DFT results

## rock-salt SrS in Fm3̄m, No. 225, 2 GPa
DFT-PBEsol results
average volume per atom: 25.8 Å³/atom
measured: SrS (Fm-3m) at ambient pressure: volume 27.26 Å³/atom (diffraction)

## GaBAs2 in P-4m2, -1.2% biaxial strain in the (001) plane
DFT-r2SCAN results
average volume per atom: 17.7 Å³/atom

## TiSi2C3 in P3m1
DFT-PBEsol results
average volume per atom: 11.2 Å³/atom

## RuIrPtCu in P3m1, No. 156
PET-MAD-S 1.6 (machine-learned potential) results
average volume per atom: 13.9 Å³/atom

## breithauptite (NiSb)
optB88-vdW results
average volume per atom: 17.8 Å³/atom
measured: volume 17.28 Å³/atom (diffraction)

## Be₂C in Fm3̄m, No. 225
DFT-PBEsol results
average volume per atom: 6.7 Å³/atom
measured: volume 6.77 Å³/atom (diffraction)

## Ru in Fm3̄m, No. 225
DFT-r2SCAN results
remark: doubtful
average volume per atom: 13.6 Å³/atom
measured: Ru (P63/mmc): volume 13.57 Å³/atom (diffraction)

## brucite (MgH₂O₂), +0.5% axial strain in the [112̄0] direction
PET-OMat-S+D3(BJ) (machine-learned potential) results
average volume per atom: 7.9 Å³/atom
measured: unstrained MgH2O2 (P-3m1): volume 8.15 Å³/atom (diffraction)

## VNb in Pm3̄m, No. 221
DFT-r2SCAN results
average volume per atom: 15.7 Å³/atom

## antiperovskite K₃OI
PBEsol+D3(BJ) results
average volume per atom: 27.3 Å³/atom
measured: volume 29.49 Å³/atom (diffraction)

## ZrO2 in P42/nmc
DFT (LDA) results
average volume per atom: 10.8 Å³/atom
measured: volume 11.16 Å³/atom (diffraction)

## zinc-blende BP, 3 GPa
DFT-PBE results
average volume per atom: 11.6 Å³/atom
measured: BP (F-43m) at ambient pressure: volume 11.77 Å³/atom (diffraction)